Simulation summary

| compound | symmetry | case | theory | remark | calculated band gap [eV] | experiment |
|---|---|---|---|---|---|---|
| rock-salt KCl | Fm-3m | - | HSE06@PBE | - | 6.33 | band gap 8.7 eV (rock salt, mostly low-temperature values) |
| Ba2LaTaO6 | R-3 | +4.5% biaxial strain in the (0001) plane, other dimensions held | r²SCAN | - | 3.75 | - |
| tetragonal ordered ZnS0.5Se0.5 | P-4m2 | biaxial ε∥ = +2%, (001) plane | HSE06@PBE | - | 2.40 | - |
| In2GaSb3 | Pm | +3% uniaxial strain along [001] | PW91 | - | 0.00 | - |
| cubic ordered Cd0.25Hg0.75Se | P-43m | - | r²SCAN | - | 0.00 | - |
| orthorhombic GeMgN2 | Pna21 | biaxial ε∥ = +3%, (001) plane | PBE0@PBE | - | 4.21 | GeMgN2 (Pna21): band gap 4.28 eV (film, optical transmittance) |
| Zn4S3O | Cm | -2.4% biaxial strain in the (010) plane | GGA-PBEsol | - | 0.77 | - |
| cubic O3PbTi | - | - | GW (G₀W₀@PBE) | - | 3.04 | - |
| hexagonal MnO3Sr | P63/mmc | FM | GGA-PBE | doubtful | 0.32 | MnO3Sr (4H hexagonal perovskite, P63/mmc): band gap 2.5 eV (film, UV-Vis transmission) |
| hexagonal AsNi | P63/mmc | in the MnAs lattice | rVV10 | - | 0.00 | unstrained AsNi (niccolite, P63/mmc): band gap 0 eV (metallic, no gap) |
| NbOSe | - | isolated sheet | GGA-PBE | - | 0.00 | - |
| monoclinic MoReS4 | Pm | -1% axial strain in the [100] direction | r²SCAN | - | 0.00 | - |
| monoclinic Al3GaIn2N6 | Cm | biaxial ε∥ = -2.4%, (001) plane | PBE0@PBE | - | 3.27 | - |
| tetragonal ordered In0.5Al0.5P0.5Sb0.5 | P-4m2 | -1% axial strain in the [100] direction | B3PW91 | - | 1.22 | - |
| TiRu | P4/nmm | - | r2SCAN+rVV10 | - | 0.00 | TiRu (B2, Pm-3m): band gap 0 eV (a metal, no gap) |
| orthorhombic ordered Sn0.5Ge0.5Se | Pmn21 | - | HSE | - | 0.86 | - |
| rhombohedral Ca2IN | R-3m | -1% axial strain in the [11-20] direction | HSE06@PBE | - | 3.44 | - |
| Y2Ge2O5 | P-3m1 | - | GGA-PBE | - | 0.68 | - |
| rhombohedral ordered Ge0.9Si0.1 | R3m | - | HSEsol | doubtful: the step to a band edge, which was taken from another method's bands, may not hold here | 0.78 | - |
| Zn4SSeTe2 | P3m1 | - | GGA-PBEsol | - | 0.41 | - |
| tetragonal ordered Mg0.5Zn0.5O | P-4m2 | under biaxial strain of +1.5% in the (001) plane, other dimensions fixed | GW (G₀W₀@PBE) | - | 3.44 | Mg0.5Zn0.5O (alloy): band gap 4.5 eV (film, metastable solid solution) |
| PbZnS2 | P3m1 | - | GGA-PBE | - | 0.78 | - |
| ZnTe | F-43m | -0.8% biaxial strain in the (001) plane | LDA | - | 1.10 | unstrained ZnTe (F-43m): band gap 2.26 eV (bulk) |
| orthorhombic Ni3Rb2S4 | Fmmm | -1.5% axial strain in the [010] direction | GGA-PBEsol | - | 0.67 | - |
| Mg2Zn2SSe3 | Pm | on the lattice of Cd2Zn2SSe3 | r²SCAN | - | 2.19 | - |
| KLaSn2O6 | Fm-3m | - | r2SCAN+rVV10 | - | 2.31 | - |
| orthorhombic ordered PbS0.5Se0.5 | Amm2 | - | GGA-PBE | - | 0.73 | PbS0.5Se0.5 (alloy, Fm-3m): band gap 0.33 eV (300 K) |
| cubic Ba2LaNbO6 | Fm-3m | - | HSE06@PBE | - | 4.94 | - |
| rhombohedral ordered Si3.5Ge0.5C3 | R3m | P = 2 GPa | rSCAN | - | 0.00 | - |
| MoWS4 | P-6m2 | -1% biaxial strain in the (0001) plane | HSE | - | 1.37 | unstrained MoWS4 (alloy, P63/mmc): band gap 1.4 eV (photoluminescence at ambient conditions) |
| trigonal C3TaWZr | P3m1 | - | GGA-PBE | - | 0.00 | - |
| C | Fd-3m | at 6 GPa | GW (G₀W₀@PBE) | - | 5.43 | C (diamond, Fd-3m) at ambient pressure: band gap 5.5 eV (bulk) |